{"formula": "fluorite-type stannic oxide", "sg": "Fm-3m, cubic", "xc": "rSCAN", "computed minimum vertical band gap [eV]": 2.396, "experimental value": "SnO2 (P42/mnm): band gap 3.6 eV (300 K, optical)"}
{"formula": "K2Zn6O7", "sg": "P42/mnm", "case": "-0.75% biaxial strain in the (100) plane", "xc": "r2SCAN", "V/N [A^3/atom]": 13.0, "experimental value": "unstrained K2Zn6O7 (P42nm): volume 13.20 Å³/atom (diffraction)"}
{"formula": "Sr2HfSnO6", "sg": "P4/mmm, tetragonal", "xc": "PBE", "V/N [A^3/atom]": 14.1}
{"formula": "B2 caesium auride", "case": "P = 2 GPa", "xc": "PET-OMAD-S (machine-learned potential)", "V/N [A^3/atom]": 32.4, "experimental value": "CsAu (Pm-3m) at ambient pressure: volume 38.60 Å³/atom (293 K, diffraction)"}
{"formula": "LaYGa2O6", "sg": "P4/mmm, tetragonal", "xc": "MACE-MPA-0 (machine-learned potential)", "remark": "without LO-TO splitting", "ω_max(Γ) [cm-1]": 717}
{"formula": "SnBi2S2Te2", "sg": "I-4m2, tetragonal", "xc": "PBE", "unit cell dimension a [Å]": 6.122, "cell parameter along the c axis [Å]": 11.35, "mass per unit volume [g/cm^3]": 6.683, "mean nearest-neighbour distance [Å]": 2.936}
{"formula": "InGaSe2", "case": "atomically thin sheet", "xc": "LDA", "remark": "doubtful", "harmonic average of the effective mass of holes over crystal directions [m_0]": 3.829}
{"formula": "FeO (ferrous oxide)", "sg": "Fm-3m, cubic", "xc": "PBEsol", "net magnetization [μ_B/atom]": 2.00}
{"formula": "La3Fe5SnO14", "sg": "P321, trigonal", "xc": "PBE+U", "V/N [A^3/atom]": 13.9}
{"formula": "HfFeGe", "sg": "P-62m, hexagonal", "case": "under biaxial strain of -3% in the (10-10) plane", "xc": "PBEsol", "density of states within about 0.2 eV of the Fermi energy [states/eV per atom]": 0.560, "half-trace of the in-plane stress tensor (compression negative) [GPa]": -10.33}
{"formula": "NbWCN", "sg": "Pmm2", "case": "+6.75% shear strain between [010] and [001]", "xc": "PET-OMat-S (machine-learned potential)", "elastic strain energy [meV/atom]": 32.87, "shear stress τ [GPa]": 14.64}
{"formula": "Se (elemental selenium)", "sg": "Pm-3m, cubic", "xc": "LDA", "density of states within about 0.2 eV of the Fermi energy [states/eV per atom]": 0.489, "E − E(P3121) [meV/atom]": 67.11}